Simulation summary

A (100) slab of tetragonal GeNiPd (P4/nmm, No. 129) (slab thickness = 3.6 Å) was studied in PBE, where its workfunction equals 4.64 eV.
Within PBEsol, the (110) surface of HfZrNbN3 (I4mm) (6.7 Å film) is found to have a workfunction of 2.57 eV.
A Ge-on-Sb substitution (Ge(Sb)) (site 3 of 5) in triclinic Al₃AsGa₃Sb₅ (P1, No. 1) (sublattice concentration 1/10) was studied in LDA (remark: doubtful), where its substitution energy E_sub equals 0.61 eV.
Within LDA, a (10-10) film of Ru (about 9 Å thick, with Pd for the outermost Ru) is found to have a near-Fermi-level density of states (DOS, window half-width ≈ 0.2 eV) of 1.219 states/eV per atom.
Within PBE+D3(BJ), a neutral S vacancy (next to 3 Zr) in ZrTiS4 (P-3m1) (24-atom cell, from the pure elements) is found to have a defect formation enthalpy ΔHf of 3.60 eV.
Within PET-OMat-S (machine-learned potential), tetragonal AsIn₃P₂ (P4mm, No. 99) is found to have a formation enthalpy of -0.02 eV/atom.
The (11-20) surface of AgInS2 (R-3m) (5.7 Å film) was studied in PBE, where its E_surf equals 0.60 J/m^2.
Within PET-OMat-S (machine-learned potential), cubic Al₄AsSb₃ (P4̄3m, No. 215) is found to have a formation enthalpy of -0.21 eV/atom.
orthorhombic AgAu₄ (Immm, No. 71) was studied in PBEsol, where its near-Fermi-level density of states (DOS, window half-width ≈ 0.2 eV) equals 0.263 states/eV per atom.
T′-phase lanthanum cuprate was studied in PBEsol (remark: doubtful), where its near-Fermi-level density of states (DOS, window half-width ≈ 0.2 eV) equals 0.132 states/eV per atom.
orthorhombic CMoW (Pna2₁, No. 33) was studied in PBEsol (remark: doubtful: it includes the strain energy of another functional's geometry), where its formation enthalpy equals -0.14 eV/atom.
monoclinic O₆Si₂Sn (C2, No. 5) was studied in SevenNet-l3i5 (machine-learned potential), where its average volume per atom equals 14.8 A^3/atom.
Within PBEsol, a (112̄0) slab of delta-AuSn (slab thickness = 8.7 Å) is found to have a mean nearest-neighbor separation of 2.801 Å, a slab thickness d between the centres of the outermost atoms of 6.553 Å and a separation of the closest pair of atoms of 2.786 Å.
rock-salt TiN (Fm-3m) was studied in AM05 (remark: doubtful: it includes the strain energy of another functional's geometry), where its formation enthalpy equals -2.05 eV/atom. Experimentally, it has a formation enthalpy of -336 kJ/mol (NaCl type, 298 K).
The (11-20) surface of Al3P2As (P3m1) (9.8 Å film) was studied in TPSS (remark: doubtful: it includes the strain energy of another functional's geometry), where its E_surf equals 0.84 J/m^2.
Within HSEsol, a (112̄0) slab of trigonal As₂Ga₃Sb (P3m1, No. 156) (slab thickness = 10.4 Å) is found to have a valence band maximum below the vacuum level of 5.18 eV.
Within r2SCAN+D3(BJ)-ATM, a (100) slab of orthorhombic O₄TiV (Cmmm, No. 65) (slab thickness = 12.8 Å) is found to have a valence band maximum below the vacuum level of 6.06 eV.
A (110) slab of cubic molybdenum (Im3̄m, No. 229) (slab thickness = 6.6 Å) was studied in r2SCAN, where its workfunction equals 4.71 eV. When the (110) surface of Mo (Im-3m) is measured, the work function is 4.95 eV ((110) face).
Within PET-OMat-S (machine-learned potential), MgGeN2 (P3m1) is found to have a minimum optical phonon frequency ω_min at the Γ point (imaginary modes negative) of 143.7 cm-1.
Neutral interstitial Cl (Clᵢ) in rock salt cesium chloride (Fm3̄m, No. 225) (32 atoms per supercell) was studied in PBE+D3(BJ), where its net spin magnetisation per cell equals 1 μ_B and its maximum site-projected spin moment equals 0.324 μ_B.
Within PBE, a (110) slab of tetragonal Au₂NiPd (P4/mmm, No. 123) (slab thickness = 4.1 Å) is found to have an E_surf of 1.25 J/m^2.
Within r2SCAN, orthorhombic Bi₂BrISe₂ (Pmn2₁, No. 31) (remark: doubtful: the cell and its end members may not have kept one structure) is found to have an enthalpy of mixing ΔH_mix from the Pnma end members BiSeI and BiSeBr of 4.228 meV atom⁻¹.
Within r2SCAN+rVV10, a Ta-on-W substitution (Ta(W)) in 2H-tungsten disulfide (sublattice concentration 1/8) (remark: doubtful: it includes the strain energy of another functional's geometry) is found to have a substitution energy E_sub of -0.80 eV.
orthorhombic MnO₄V (Cmmm, No. 65) was studied in PBEsol, where its near-Fermi-level density of states (DOS, window half-width ≈ 0.4 eV) equals 0.442 states/eV per atom, its degree of spin polarisation around EF equals -18.12 % and its maximum site-projected spin moment equals 2.265 μ_B.